First-principles data

Calculations on Hf5CP4 (R-3m) with DFT (PBEsol) yield an atomic volume of 16.3 A^3/atom.
Calculations on Ti2Ta3C3Sn2 (P3m1) with DFT (PBEsol) yield an atomic volume of 17.3 A^3/atom.
In the lab, unstrained SiC (R3m) shows a volume of 10.33 Å³/atom (diffraction). With PET-MAD-S 1.6 (machine-learned potential), we obtain for 18H-SiC (under biaxial strain of -1% in the (11-20) plane) an atomic volume of 10.2 A^3/atom.
With GFN1-xTB (tight binding), we obtain for In$_{3}$Ga$_{2}$AlN$_{6}$ (Cm, #8) (+0.5% [001] uniaxial strain) an atomic volume of 14.9 A^3/atom.
With rSCAN, we obtain for Rb$_{2}$SbNbO$_{6}$ (Fm-3m, #225) an atomic volume of 13.2 A^3/atom.
With PET-OMat-S (machine-learned potential), we obtain for TaSbO5 (I4mm) (at 1.5 GPa) an atomic volume of 18.6 A^3/atom.
With PET-MAD-S 1.6 (machine-learned potential), we obtain for Cu6S4SeTe (P3m1) an atomic volume of 18.8 A^3/atom.
With rigid-ion Morse (force field), we obtain for Ba$_{3}$Ti$_{2}$SnO$_{9}$ (Pmm2, #25) (+0.8% [100] uniaxial strain) (remark: doubtful) an atomic volume of 13.3 A^3/atom.
Calculations on HfZrSn$_{2}$S$_{8}$ (Pm, #6) (under biaxial strain of +2% in the (001) plane) with PBE+D3(BJ) yield an atomic volume of 22.9 A^3/atom.
Calculations on ScPb$_{2}$TaS$_{6}$ (Fm-3m, #225) with r2SCAN meta-GGA yield an atomic volume of 23.3 A^3/atom.
With r2SCAN+D3(BJ), we obtain for Ru$_{3}$Pd$_{2}$Ge$_{2}$Si$_{3}$ (Cmmm, #65) (pressurized to 4.5 GPa) an atomic volume of 13.0 A^3/atom.
Experiment gives unstrained CuAlO2 (R-3m) a volume of 10.04 Å³/atom (diffraction). Calculations on 3R-CuAlO$_{2}$ (under biaxial strain of +1.6% in the (0001) plane) with PET-OMat-S (machine-learned potential) yield an atomic volume of 10.5 A^3/atom.
Calculations on B2 IrAl (Pm-3m) with PET-OMAD-S (machine-learned potential) yield an atomic volume of 13.4 A^3/atom.
With DFT (PBEsol), we obtain for Li$_{4}$MgGeO$_{4}$ (C2/m, #12) an atomic volume of 9.3 A^3/atom.
Calculations on SrHfO$_{3}$ (R3m, #160) with DFT (PBEsol) yield an atomic volume of 13.8 A^3/atom.
Calculations on Sb3AlAs4 (Pmm2) with SevenNet-l3i5 (machine-learned potential) yield an atomic volume of 25.3 A^3/atom.